Compound & Space group & Case & Functional & Remark & Volume per atom [Å³/atom] & experiment \\
\hline
KRbTl2O2 & Cm & -2.4% biaxial strain in the (010) plane & r²SCAN & - & 24 & - \\
HgCd3S3Se & R3m & - & HSE & - & 26 & - \\
ZrSnO4 & I-4m2 & - & PET-OMat-S (machine-learned potential) & - & 15 & - \\
Ag2ZnPbS4 & I-42m, #121 & under an applied pressure of 3 GPa & PET-OMat-S (machine-learned potential) & - & 23 & - \\
Mo2TaVC2 & Cm & - & GGA-PBEsol & - & 12 & - \\
Cd3Hg2Se5 & I-4m2, #119 & [100] axis strained uniaxially by +2% & LDA & - & 28 & - \\
Sr2B2S5 & P1, #1 & - & r²SCAN & - & 26 & - \\
HgZn2CdTe4 & Pm, #6 & - & PET-OMAD-S (machine-learned potential) & - & 31 & - \\
LiO & C2/m & - & GGA-PBEsol & - & 9 & LiO (P63/mmc): volume 8.37 Å³/atom (diffraction) \\
MgHgS2 & Pmc21 & - & GGA-PBEsol & - & 24 & - \\
Ag2Zn & I4/mmm, #139 & - & MACE-MPA-0 (machine-learned potential) & - & 17 & - \\
HfSnS2Se2 & Cm, #8 & [001] axis strained uniaxially by -1.5% & rVV10 & - & 25 & - \\
YNi2Si2 & I4/mmm, #139 & -2% biaxial strain parallel to (110) & GGA-PBEsol & - & 14 & unstrained YNi2Si2 (I4/mmm): volume 14.97 Å³/atom (diffraction) \\
Hf3SSe5 & P31m & - & PET-OMAD-S+D3(BJ) (machine-learned potential) & - & 22 & - \\
Pt3Rh & Pm-3m, #221 & under an applied pressure of 2 GPa & MS0 & - & 14 & - \\
Rb2PdCuF6 & Fm-3m, #225 & - & r²SCAN+rVV10 & - & 14 & - \\
Ga5N3As2 & R3m, #160 & -2% biaxial strain parallel to (10-10) & HSE & - & 15 & - \\
Zr4Mo4Al3Ga & Amm2, #38 & +2.4% biaxial strain parallel to (001) & HSE & - & 19 & - \\
Cd2Al & P-62m & - & rev-vdW-DF2 & - & 21 & - \\
Mg3Pd2Cu & P4/mmm, #123 & - & HSE & - & 16 & - \\
MnAlO3 & R-3, #148 & - & r²SCAN & not the ground state & 9 & - \\
Ga2SbP & I-42d & - & HSE & - & 24 & - \\
Pb3CdSn2Se6 & Amm2, #38 & - & MACE-MPA-0 (machine-learned potential) & - & 29 & - \\
BaHOI & P6_3mc, #186 & - & MACE-MPA-0 (machine-learned potential) & - & 27 & - \\